Calculated properties

## MnPtGe (Pnma), wavelength: 633, thickness: 10
r2SCAN, for the best-conducting or the mean polarisation results
remark: above a zero of ε1 at 2.28 eV that is too damped to count
lowest plasmon energy for the most conductive or the average polarisation: 16.43 eV

## ErHS (P6̄m2)
TASK results
remark: 4f levels left out
theoretical difference between the minimum direct gap and the fundamental gap with the TASK functional: 0.42 eV

## Ti₃MoC₄ (I4/mmm)
r2SCAN results
atomic volume: 10 Å^3/atom

## Cs2TlCuO2 (C2/c)
r2SCAN+U results
theoretical SOC-corrected band gap: 0.91 eV

## CoGa₄ (R3̄m)
r2SCAN results
r2SCAN square-wire resistivity ρ (w = 8 nm, T = 300 K, any SOC correction included): 17.2 uOhm cm
τ_Drude (300 K, r2SCAN, SOC-corrected where applicable): 12.0 fs
r2SCAN Ziman electron-phonon resistivity at 77 K, SOC-corrected where applicable: 1.85 uOhm cm
r2SCAN plasma energy including any spin-orbit correction: 6.07 eV
r2SCAN phonon-limited temperature coefficient of resistivity α at 300 K with any correction for spin-orbit coupling: 0.359 % per K
maximum-to-minimum directional resistivity ratio: 4.37

## Cu₂SiC₂O₂F₆ (P3̄), (112̄2) surface
r2SCAN+U+rVV10 results
remark: perhaps lowered by a distortion
surface energy σ: 0.1 J m⁻²

## Ba₆PdTi₂O₁₁ (Immm)
r2SCAN+rVV10 results
theoretical energy band gap: 2.2 eV

## Bi2HfO4Se (P21/c)
r2SCAN+rVV10 results
ΔEf: -2.1 eV per atom

## Zr2N2Te (P-3m1)
HSE06 results
theoretical energy band gap: 0.0 eV

## PtAsP (P2₁3)
r2SCAN+rVV10 results
mass per unit volume: 9.99 g/cm^3
signed distance to the hull of all other phases (positive above): 17 meV/atom
cohesive energy: 4.91 eV per atom

## β-TaON (P2₁/c)
r2SCANh results
remark: without LO-TO splitting
highest optical phonon frequency at Γ: 860 cm-1
experiment: highest zone-centre phonon = 835 cm⁻¹ (powder, Raman at ambient conditions)

## Bi24V2O41 (P222)
r2SCAN, of the electrons alone, at long wavelengths results
linear birefringence: 0.050
RI: 2.367

## TbBiV2W2O12 (P21), temperature: 300
r2SCAN+U results
r2SCAN+U BTE 4ph share of heat-carrying phonon scattering at T = 300 K: 7.1 %
r2SCAN+U BTE phonon MFP at 50% thermal conductivity accumulation at 300 K: 41.9 nm

## WRe (P4/nmm), (113) surface
PBEsol results
work function φ: 4.5 eV

## MgV₂O₆ (C2/c)
r2SCAN+U results
incompressibility: 8 GPa

## Na₄Ag₃Al₁₀Si₄ (Cmmm), (010) surface
r2SCAN results
surface energy σ: 0.3 J m⁻²

## CaAl4O7 (C2/c)
r2SCAN results
atomic volume: 12 Å^3/atom
experiment: volume = 12.42 Å³/atom (295 K, diffraction)

## InAsS₃ (Cmc2₁)
r2SCAN, static, by perturbation theory results
largest static nonlinear optical coefficient d for parallel polarisations: 44.37 pm/V
powder average of the second-order non-linear coefficient d at zero frequency: 27.87 pm/V

## CdAu₂SnS₄ (P1̄)
HSEsol results
net magnetic moment μ: 0.0 μB per atom

## YAlB₄ (Pbam)
r2SCAN+rVV10 results
incompressibility: 184 GPa

## TiRuTe (F4̄3m)
QSGW with the vertex results
Eg (QSGW with vertex corrections): 1.12 eV
smallest direct gap in vertex-corrected quasiparticle self-consistent GW: 1.89 eV

## ScPd₂Ge (Fm3̄m)
PBEsol results
mass per unit volume: 8.76 g/cm^3
signed distance to the hull of all other phases (positive above): 71 meV/atom
total density of states (TDOS) at EF: 0.44 per eV per atom

## CuAl2S4 (Fd-3m)
r2SCAN results
reflectance contrast between polarisations at 555 nm: 0 points

## Ba₃Y₂Ge₂Se₄ (R3̄m)
r2SCAN+rVV10 results
atomic volume: 29 Å^3/atom